DFT results

Task: estimate the r2SCAN0 result for LaGaF6 (space group R-3, No. 148).
Answer: computed E_g^dir 10.29 eV

Task: estimate the r2SCAN+SOC result for Na3BiS4 (space group I-42m, No. 121) (using the Ag3BiS4 cell parameters).
Answer: computed E_g^dir 1.790 eV

Q: What does HISS give for Cs4AuCuAs2 (space group C2/m, No. 12) (uniaxial ε_[100] = +1.5%, ε_⊥ = 0)?
A: The computed E_g^dir is 1.813 eV.

Task: estimate the DD-RSH-CAM result for La2Hf2O5Se2 (space group I4/mmm, No. 139).
Answer: computed E_g^dir 3.301 eV

Task: estimate the r2SCAN result for YVO4 (yttrium orthovanadate) (space group P2/c, No. 13).
Answer: computed E_g^dir 2.585 eV
When YVO4 (I41/amd) is measured, the optical gap is 4.0 eV (approximate absorption edge).

Task: estimate the HSE06 result for MoO3 (space group P63) (+2.4% biaxial strain in the (10-10) plane, other dimensions held).
Answer: computed E_g^dir 3.841 eV
As measured, MoO3 (orthorhombic alpha-MoO3, Pnma) has a smallest direct gap of 3.2 eV (nanostructure, diffuse reflectance spectroscopy).

Q: What does evGW0@r2SCAN give for Ge2Te5 (space group C2/m, No. 12) (using the Sn2Te5 cell parameters)?
A: The computed E_g^dir is 1.117 eV.

Q: What does DD-r2SCANH give for TaPtAl (space group F-43m) (on the lattice of TaPtGa)?
A: The computed E_g^dir is 1.012 eV.

Q: What does WC give for KInO2 (space group R-3m, No. 166) (using the KLuO2 cell parameters)?
A: The computed E_g^dir is 2.103 eV.

Task: estimate the rVV10 result for As2Se3 (arsenic(III) selenide) (space group P-3m1, No. 164) (under biaxial strain of +2.4% in the (0001) plane) (remark: doubtful: the gap is so narrow that the bands may be crossed or inverted).
Answer: computed E_g^dir 0.158 eV
Experimentally, unstrained As2Se3 (phase not stated) has a smallest direct gap of 2.2 eV (single crystal, optical absorption and photoconduction).

Task: estimate the DD-RSH-CAM result for YLuTaAsO8 (space group I-4m2, No. 119).
Answer: computed E_g^dir 7.703 eV

Q: What does LDA give for ScAl2N3 (space group I-4m2) (-2.25% uniaxial strain along [100], other dimensions held)?
A: The computed E_g^dir is 2.215 eV.

Q: What does evGW0@r2SCAN give for OF2 (oxygen difluoride) (space group I4_1/amd, No. 141)?
A: The computed E_g^dir is 10.43 eV.

Task: estimate the QSGW result for N (nitrogen) (space group P-1, No. 2).
Answer: computed E_g^dir 14.70 eV
In the lab, N2 (Pa-3) shows an optical gap of 8.5 eV (film, 6 K, VUV absorption).

Task: estimate the PBE0 result for InGa2Al2As5 (space group R3m).
Answer: computed E_g^dir 1.856 eV

Task: estimate the HSE06 result for SrNiBr6 (space group R-3m) (remark: doubtful: it relaxed to a cell whose proportions differ from the given one's by over 8%).
Answer: computed E_g^dir 1.029 eV, Voigt–Reuss–Hill shear modulus 2.85 GPa, polycrystalline Young's modulus (Hill) 7.28 GPa, C11 3.31 GPa, C12 1.66 GPa and C13 4.33 GPa